Computed values

Compound & Space group & System & Method & Remark & Result & measured \\
\hline
CdMgS₅Zn₃ & R3m & biaxially strained by -2% in the (0001) plane & DFT-r2SCAN & - & strain energy 7.085 meV atom⁻¹; half-trace of the in-plane stress tensor (compression negative) -2.731 GPa & - \\
C₂SiV₂W & P6₃/mmc & - & PET-OMat-S (machine-learned potential) & - & arithmetic mean of the Voigt and Reuss shear moduli 123.1 GPa; VRH-averaged elastic modulus E 311.1 GPa; C11 364.6 GPa; C12 121.3 GPa; C13 165.9 GPa; C33 337.8 GPa & - \\
CaIn₂La₄N₂Sr & I4/mmm & - & DFT-r2SCAN & - & a-axis length 7.259 Å; lattice constant c 10.21 Å; crystallographic density D_x 5.809 g/cm^3; mean nearest-neighbor separation 2.757 Å; minimum first-shell coordination distance d_min of Ca 2.479 Å; longest Ca–X distance (X = first-shell neighbor) 2.479 Å & - \\
ZrTiN2O & Fmm2 & - & r2SCAN+D3(BJ)-ATM & - & mean electronic dielectric constant ε_∞ 6.458; polarization-averaged long-wavelength refractive index 2.541 & - \\
Ga₂STe & C2/m & - & rVV10 & doubtful: the gap is so narrow that the bands may be inverted & electron effective mass 0.09 m0 & - \\
Al₃CuLa₂ & P3m1 & - & DFT-PBEsol & - & DOS within ~0.2 eV of E_F 0.717 states/eV per atom; arithmetic mean of the Voigt and Reuss shear moduli 35.10 GPa; VRH-averaged elastic modulus E 88.00 GPa; C11 139.3 GPa; C12 41.65 GPa; C13 49.68 GPa & - \\
Ga5NP4 & Imm2 & - & GFN1-xTB (tight binding) & - & arithmetic mean of the Voigt and Reuss shear moduli 39.86 GPa; VRH-averaged elastic modulus E 100.7 GPa; polycrystalline Poisson's ratio ν (Hill average) 0.263; empirical-model Hv 6.019 GPa; longitudinal sound speed in the polycrystalline material 5.603 km/s; polycrystalline shear wave velocity 3.179 km/s & - \\
Ba₂GaO₆Ta & Fm3̄m & - & DFT-PBEsol & - & arithmetic mean of the Voigt and Reuss shear moduli 90.40 GPa; VRH-averaged elastic modulus E 230.2 GPa; C11 257.1 GPa; C12 125.5 GPa; C44 111.8 GPa & - \\
CaO₂Tl₂ & R3̄m & - & rev-vdW-DF2 & - & softest optical mode frequency at q = 0 (negative if unstable) 35.33 cm-1; Tr(κ_L)/3 at 300 K 3.463 W/(m·K); κ_L (⊥ c, 300 K) 4.717 W/(m·K); lattice thermal conductivity κ_L along c at 300 K 0.957 W/(m·K); mean phonon thermal conductivity κ_ph at 300 K, excluding phonon-isotope scattering 3.485 W/(m·K) & - \\
SrAgP & P-6m2 & - & mBEEF & - & V/N 23.9 A^3/atom & SrAgP (P63/mmc): volume = 23.09 Å³/atom (diffraction) \\
AlCu₂Mg₈Zn & P422 & - & DFT-r2SCAN & - & crystallographic density D_x 3.031 g/cm^3; mean nearest-neighbor separation 2.701 Å; a-axis length 6.639 Å; lattice constant c 5.143 Å; mean interatomic distance between zinc and its 10 nearest neighbouring atoms 2.727 Å; mean interatomic distance between aluminum and its 10 nearest neighbouring atoms 2.783 Å & - \\
Ga3AlAs3P & R3m & - & HISS+SOC & - & calculated bandgap energy 1.93 eV & - \\